Simulation summary

compound  space group  case  functional  cell volume per atom [Å³/atom]  observed
Sr15CaCu32O32  C2  -  B3LYP  15  -
TaNF2  P6_3/mmc  -  r2SCAN+rVV10  15  -
MgAlSiN3  Cc  -  r²SCAN  11  -
RbBaPtAu2  Cmcm  -  r²SCAN  30  -
YAlSi  Cmcm  -  r²SCAN  20  volume 19.57 Å³/atom (diffraction)
ScInTe2  R-3m  -  r²SCAN  31  -
La2VReSb2O12  P2_1/m  -  r²SCAN  17  -
Ni4Ir2Pt4Cu18Ga4C  P2/m  spin polarisation off  r2SCAN+rVV10  12  -
Ti2Nb2C3As  P6_3/mmc  -  GGA-PBEsol  12  -
Mn8Ir9Au5Al4  Amm2  -  r²SCAN  15  -
Mn7Fe5Ge6  Amm2  -  r²SCAN  13  -
NaPtGa2  R-3m  -  r2SCAN+rVV10  19  -
Sr2TiGeO6  P4/mmm  -  r²SCAN  11  -
GdTiNbO6  Pna21  -  r²SCAN  12  -
Rh2GaBi  P4/nmm  -  r²SCAN  20  -
Hf5Si3  I4/mcm  -  r²SCAN  18  -